formula & symmetry & system & theory & result & lab value \\
\hline
α-ruthenocene (C10H10Ru) & - & - & TASK & electron effective mass m* 2.06 mₑ & - \\
CuNbO3 & C2/m, #12 & - & HSE06 & theoretical min. direct gap 2.437 eV & smallest direct gap = 2.09 eV (powder, diffuse reflectance) \\
Cu7Sn & Fm-3m, #225 & - & vdW-DF2 & Poisson's ratio νH in the Hill approximation 0.376; longitudinal wave speed cL in a polycrystal 4.189 km s⁻¹; isotropic aggregate VS 1.866 km s⁻¹; Debye temperature from elastic constants 257.6 K & - \\
MoMnFeZn & F-43m, #216 & - & PBEsol & density of states N(E) averaged over approximately EF ± 0.2 eV 0.943 states/eV per atom; mean Fermi speed 1.835 10⁵ m/s; spin polarization near the Fermi level -77.80 %; maximum local spin moment 0.721 Bohr magnetons; magnetocrystalline anisotropy K per atom (K > 0 for an easy axis) 0.000 meV per atom; magnetocrystalline anisotropy energy density (positive for an easy axis) 0.000 MJ/m³ & - \\
Sn & Cmcm, #63 & biaxially strained by -1.5% in the (001) plane & PBEsol & density of states N(E) averaged over approximately EF ± 0.4 eV 0.095 states/eV per atom; elastic strain energy 4.252 meV per atom; half-trace of the in-plane stress tensor (compression negative) -1.229 GPa & - \\
Mn2CuSnS4 & I-42m, #121 & using the Mn2AgSnS4 cell parameters & vdW-DF-C09 & theoretical band gap 0.00 eV & - \\
Cr4SnS8 & F-43m, #216 & magnetic configuration: parallel & PBEsol+SOC & net magnetization 0.89 μB/atom & - \\
AgTmS2 & R-3m & on the lattice of KTmS2 & LDA (VWN) & net magnetization 0.47 μB/atom & - \\